{"compound": "Ga2AsP", "space_group": "P-4m2", "system": "4 + 4 superlattice", "method": "PBEsol", "calculated band gap [eV]": 0.9, "measured": "Ga2AsP (alloy, F-43m): band gap 2.0 eV (300 K)"}
{"compound": "GaAlAsP", "space_group": "P-4m2", "system": "4 + 4 superlattice", "method": "PBEsol", "mean electron effective mass [electron masses]": 0.30}
{"compound": "stannic sulfide (SnS₂)", "system": "2D form, bilayer, 0° twist, S atop S", "method": "PBE+D3(BJ)", "ionization potential [eV]": 6.7}
{"compound": "Ga2TeSe", "system": "sheet, two layers, parallel, Te over Se", "method": "LDA", "binding energy of the two layers [J/m²]": 0.092}
{"compound": "YLuO₃", "space_group": "No. 164", "system": "superlattice with a 2 + 2 repeat", "method": "MACE-MPA-0 (machine-learned potential)", "formation energy [eV per atom]": -3.7}
{"compound": "GaAlAs₂", "space_group": "No. 26", "method": "PBEsol", "volume [Å³ per atom]": 23}
{"compound": "FeBr2", "system": "sheet, two layers, parallel, Br over Fe", "method": "LDA", "net magnetic moment [μB per atom]": 1.3}
{"compound": "NaAgCl2", "space_group": "P4/mmm", "system": "3 + 3 superlattice", "method": "r2SCAN", "hole mass (harmonic mean over directions) [m_e]": 0.755}